TeMoN3F3 [Cm] by MS2 (remark: doubtful: it includes the strain energy of another functional's geometry) => ΔE<sub>f</sub> -0.69 eV per atom
cubic SrSnO3 [Pm-3m], -1% uniaxial strain along [001] by GW (G0W0 from PBE) => computed energy gap 2.52 eV; vs measured: unstrained SrSnO3 (orthorhombic perovskite, Pnma): band gap 4.27 eV (indirect)
HgPbO<sub>2</sub> [Pmma, orthorhombic] by vdW-DF-cx (remark: doubtful: it relaxed to a cell whose proportions differ from the given one's by over 8%) => minimum optical phonon frequency ω<sub>min</sub> at the Γ point (imaginary modes negative) 45.84 cm-1
PtCu<sub>2</sub>Au [F-43m, cubic] by rVV10 => mean atomic volume 15.2 Å³/atom
4H-SiC, initial space group P63mc, form 1 by PBE+D3(BJ) => mean electronic dielectric constant ε<sub>∞</sub> 7.084, directionally averaged long-wavelength refractive index 2.662, birefringence (n<sub>e</sub> − n<sub>o</sub>) 0.056; vs measured: electronic permittivity 6.78 (4-layer polytype, along c, fit to measured refractive indices), refractive index 2.7 (4H); SiC (4-layer polytype, P63mc): size of the birefringence 0.0543 (doped, at 584 nm, interference fringes in a prism)
TiCoCuAl [Pmm2] by optB86b-vdW => average DOS within approximately ±0.2 eV of the Fermi level 0.770 states/eV per atom, mean carrier speed at the Fermi energy 3.095 10⁵ m/s
Ge<sub>2</sub>Si [I4/mmm, tetragonal] by r2SCAN => ΔE<sub>f</sub> 0.62 eV per atom
InMn<sub>2</sub>NaTe<sub>4</sub> [I-42m, tetragonal], uniaxially strained by +4.5% along [110], zero transverse strain by PBE => computed direct band gap 1.452 eV
BaSnSO6 [F-43m] by LDA => mean atomic volume 12.2 Å³/atom
Zr<sub>5</sub>HfN<sub>6</sub> [P-6m2, hexagonal] by PBEsol => ΔE<sub>f</sub> -1.91 eV per atom
MoTi<sub>3</sub>S<sub>7</sub>Se [P3m1, trigonal], +3.6% [11-20] uniaxial strain by PBE+D3(BJ) => strain energy 9.359 meV atom⁻¹, uniaxial stress σ (positive in tension) 4.563 GPa
In<sub>2</sub>KCl<sub>3</sub> [Immm, orthorhombic] by LDA => ΔE<sub>f</sub> -1.38 eV per atom